Calculated properties

compound & symmetry & case & measured & theory & remark & result \\
\hline
Hf1 Ir1 O8 Ru2 & P2/m & - & - & MACE-MPA-0 (machine-learned potential) & - & formation energy per atom -1.7 eV per atom \\
Al2 In2 O8 Si1 & C2/m & - & - & PBE+D3 & - & mean atomic volume 11 Å³/atom \\
CuAlSi2N4 & I-4 & Zn substituting for Al, 1 in 4 & - & PBE & - & substitutional energy 3.0 eV \\
Co4 Fe1 Ni3 & P-4m2 & neutral point defect Fe(Ni) (next to 4 Co, 4 Fe and 4 Ni), calculated in a cell of 32 atoms & - & PBEsol & - & density of states within about 0.4 eV of the Fermi energy 1.007 states/eV per atom; DOS spin polarization near EF -55.01 %; net spin magnetic moment per cell 45.62 μB; largest local spin magnetic moment μ_spin 2.631 μB \\
Al3 As7 Ga4 & Cm & point defect Ge(Al) (site 2 of 3), 1 of 6 replaced & - & PBE & - & cell parameter a 17.77 Å; unit cell dimension b 4.093 Å; c lattice constant 10.00 Å; mean distance between the dopant and its 4 nearest neighbours 2.551 Å; per-atom volume change ΔV/V0 1.210 % \\
Ba1 Si4 Sr1(110) surface & C222₁ & 20.0 Å thick film & - & HSE06 & - & computed direct gap Eg,dir 0.398 eV \\
La1 Na1 O6 Zr2 & Imm2 & neutral point defect Na(La), vs. pure elements, 40 atoms/cell & - & MACE-MPA-0 (machine-learned potential) & - & E_f 6.2 eV \\
Al1 N5 Sc3 Y1 & Cm & neutral point defect V(Sc) (site 3 of 3), calculated in a cell of 50 atoms & - & PBEsol & doubtful & net spin magnetic moment per cell 1 μB \\
Mo1 W1 & Cmmm & - & - & PET-MAD-S 1.6 (machine-learned potential) & - & formation energy per atom 0.0 eV per atom \\
B20 RuGe & - & - & - & SevenNet-0 (machine-learned potential) & - & mean atomic volume 15 Å³/atom \\
C1 N1 Nb1 Zr1(11-20) surface & P3m1 & 9.4 Å thick film & - & PBE & doubtful: it includes the strain energy of another functional's geometry & specific surface energy 3.1 J/m^2 \\
marcasite iron disulphide & - & - & a = 4.447, b = 5.429, c = 3.385 Å (marcasite, single crystal, 160 K, Pnnm setting, single-crystal X-ray diffraction, on the paper's own axes) & r2SCAN & - & cell parameter a 4.431 Å; unit cell dimension b 5.400 Å; c lattice constant 3.379 Å \\
Ge3 Si2 Sn1 & P3m1 & - & - & r2SCAN & - & formation energy per atom 0.1 eV per atom \\
FeB-type hafnium monosilicide(100) surface & - & 13.6 Å thick film & - & WC & - & density of states within about 0.2 eV of the Fermi energy 0.468 states/eV per atom \\
1T-tantalum(IV) selenide & - & two-dimensional structure, 2L & TaSe2 (P63/mmc): work function 5.5 eV (film, 4 layers, in-situ ultraviolet photoemission) & r2SCAN & - & work function 4.8 eV \\
Ge2 Nb1 Si6 Ta1 W6 & Fmm2 & - & - & PBEsol & - & crystal density 11.72 g cm⁻³; average nearest-neighbour interatomic distance 2.607 Å; cell parameter a 5.460 Å; unit cell dimension b 9.691 Å; c lattice constant 18.11 Å; mean separation ⟨d⟩ between tantalum and its 12 closest neighbors 2.804 Å \\
O4 Sn1 Ti1(010) surface & Cmmm & 6.7 Å thick film & - & PBEsol & - & computed direct gap Eg,dir 2.338 eV \\
CuAl3 & C2/m & neutral Cu-on-Al antisite (next to 9 Al and 3 Cu), 48-atom cell, Cu-rich & - & vdW-DF-cx & doubtful: it includes the strain energy of another functional's geometry & E_f -0.3 eV \\
hafnium(III) nitride(10-10) surface & P6₃/mmc & 5.4 Å thick film & HfN (Fm-3m): work function 3.7 eV & PBEsol & - & work function 3.9 eV \\
Mo2 S1 Se1 Te2 & - & two-dimensional structure & - & PBE+SOC & doubtful & ionization potential 4.6 eV \\
B2 Ba1 O7 Sc2 & R32 & - & - & PBEsol & - & bulk modulus K 75 GPa \\
TiNiSi2 & Pmmn & neutral Ti-on-Ni antisite, 32-atom cell & - & PBEsol & - & mean outward relaxation of the nearest neighbours around the defect 0.046 Å; maximum atomic displacement in the host lattice 0.382 Å \\
Co1 Ge1 Ni1 Si1(110) surface & P4mm & 6.6 Å thick film & - & LDA & - & average nearest-neighbour interatomic distance 2.297 Å; film thickness measured between the outermost atomic centers 4.639 Å; closest atom–atom distance 2.188 Å \\
Mo1 Se8 Ta1 Ti2 & Pmm2 & point defect Mn(Ti) (site 1 of 2), 1 of 4 replaced & - & rev-vdW-DF2 & - & density of states within about 0.4 eV of the Fermi energy 0.457 states/eV per atom; DOS spin polarization near EF -15.61 %; net spin magnetic moment per cell 2.921 μB; largest local spin magnetic moment μ_spin 2.648 μB \\
wurtzite gallium mononitride & P6₃mc & neutral point defect Ga(N), 36-atom supercell at +0.75% (0001) epitaxial strain & - & PBE & - & net spin magnetic moment per cell 1.929 μB \\
rocksalt sodium hydride(001) surface & - & 16.8 Å thick film & - & PBE & - & ionization potential 4.2 eV \\
zirconium titanate & P2/c & - & - & PBE+U & - & mean atomic volume 13 Å³/atom \\
Hf1 Si8 Ta1 Ti2 & Pm & - & - & PBEsol & - & density of states within about 0.4 eV of the Fermi energy 0.360 states/eV per atom \\
B2 Li2 Na2 O5 & P1 & - & - & PBE+D3(BJ) & - & computed band gap 4.1 eV \\
elemental sulfur & P3₂21 & - & S (Fddd): volume 25.78 Å³/atom (diffraction) & LDA & - & mean atomic volume 21 Å³/atom \\
Al1 In2 N5 Sc2 & C2/m & neutral point defect V(N) (next to 2 In and 4 Sc), calculated in a cell of 30 atoms & - & PBEsol & doubtful & net spin magnetic moment per cell 0.331 μB; largest local spin magnetic moment μ_spin 0.033 μB \\
Si4 Ta1 Ti1(010) surface & P2/c & 8.6 Å thick film & - & PBE & doubtful: it includes the strain energy of another functional's geometry & specific surface energy 2.3 J/m^2 \\